First-principles data

Crystal & Space group & Theory & Result & measured \\
\hline
1T-vanadium(II) bromide & - & r2SCAN+U & enthalpy of formation -1.2 eV atom⁻¹ & formation enthalpy = -83 kcal/mol (CdI2 type, 298 K) \\
ferroelectric lithium niobate & R3c & r2SCAN meta-GGA & volume per atom 11 A^3/atom & volume = 10.61 Å³/atom (293 K, diffraction) \\
KZnH3 & Pm-3m & r2SCAN meta-GGA & magnetic moment per atom 0.0 Bohr magnetons per atom & - \\
VTiCoS$_4$ & Cm & r2SCAN meta-GGA & enthalpy of formation -1.2 eV atom⁻¹ & - \\